rock-salt YSb: calculated and measured properties

Volume: lab: 29.28 Å³/atom (diffraction) | calculated: PBE0 29.71 Å³/atom; r2SCAN+D3 29.42 Å³/atom; r2SCAN+rVV10 29.56 Å³/atom; PBEsol, at 300 K with vibrations, on the crystal relaxed again in that 28.89 Å³/atom; DFT-r2SCAN 29.93 Å³/atom; optB86b-vdW 29.23 Å³/atom; DFT-HSE06 29.66 Å³/atom; r2SCAN0 29.8 Å³/atom; DFT (LDA) 27.81 Å³/atom; SCAN 29.48 Å³/atom; BEEF-vdW 30.25 Å³/atom; revPBE+D3 28.35 Å³/atom; DFT-PBE 29.85 Å³/atom; DFT-PBEsol 28.62 Å³/atom
Formation energy: lab: -50 kcal/mol, or -1.08 eV/atom (formation enthalpy, NaCl type); -249.3 kJ/mol, or -1.292 eV/atom (formation enthalpy, powder, high-temperature direct synthesis calorimetry); -53 kcal/mol, or -1.15 eV/atom (formation enthalpy, NaCl type) | calculated: MACE-MPA-0 (machine-learned potential) -1.169 eV/atom; PBE0 -1.396 eV/atom; PBE+D3 -1.211 eV/atom; DFT (LDA) -1.245 eV/atom; r2SCAN, corrected for spin-orbit coupling -1.402 eV/atom; DFT-r2SCAN -1.399 eV/atom; optB88-vdW -1.258 eV/atom; r2SCAN+rVV10 -1.405 eV/atom; DFT-HSE06 -1.38 eV/atom; r2SCAN+D3 -1.414 eV/atom; DFT-PBEsol -1.211 eV/atom; DFT-PBE -1.182 eV/atom; the RPA on formation and cohesion (on PBE's orbitals) -1.35 eV/atom; rVV10 -1.13 eV/atom
Melting point: lab: 2583 K (congruent melting); 2580 K (NaCl type) | calculated: DFT-PBEsol 2201 K